DFT results

CoNiBr₄, 2D slab, isotropic in-plane strain of +0.75%
functional: WC
highest spin magnetic moment among all atomic sites: 2.474 μ_B

GeCrTe₃, 2D slab, isotropic in-plane strain of +0.8%
functional: DFT-PBEsol
highest spin magnetic moment among all atomic sites: 3.000 μ_B
strain-induced change in total energy: 1.118 meV per atom
mean normal membrane stress (tension positive): 0.598 N/m

MnBi₂P₂I₂ (R3̄m), (0001)-plane biaxial strain: -1.5%
functional: LDA (VWN)
highest spin magnetic moment among all atomic sites: 4.051 μ_B

TiPtSe₂Te₂ (P3̄m1), at p = 3 GPa
functional: hybrid DFT (HSE06)
highest spin magnetic moment among all atomic sites: 0.295 μ_B

clinopyroxene CaCoSi₂O₆, uniaxially strained by +2% along [010], zero transverse strain
functional: PBEsol+U
highest spin magnetic moment among all atomic sites: 2.663 μ_B
expt.: unstrained CaCoSi2O6 (C2/c): ordered moment 3.3 μB (for Co, neutron powder diffraction)

Y₂FeSi₃ (P6₃/mmc)
functional: DFT-PBE
highest spin magnetic moment among all atomic sites: 1.540 μ_B

MnAs₂O₆ (P3̄1m)
functional: DFT (LDA)
highest spin magnetic moment among all atomic sites: 4.366 μ_B

SrFeCo₄O₇ (Cmc2₁)
functional: DFT (r2SCAN)
highest spin magnetic moment among all atomic sites: 4.030 μ_B

Sr₃VO₅ (I4/mcm)
functional: PBE+U
highest spin magnetic moment among all atomic sites: 0.950 μ_B

hausmannite (Mn₃O₄)
functional: hybrid DFT (HSE06)
remark: not the ground state
highest spin magnetic moment among all atomic sites: 4.007 μ_B
expt.: ordered moment 4.2 μB (give or take 0.1, for Mn²⁺ on the tetrahedral site, the largest, at 10 K, by neutron diffraction, on a powder of the natural mineral)

Fe3TlTe3 (P63/m)
functional: hybrid DFT (HSE06)
highest spin magnetic moment among all atomic sites: 2.773 μ_B

LiCr3O8 (Pnnm), spins ferromagnetic
functional: revTPSS
highest spin magnetic moment among all atomic sites: 2.624 μ_B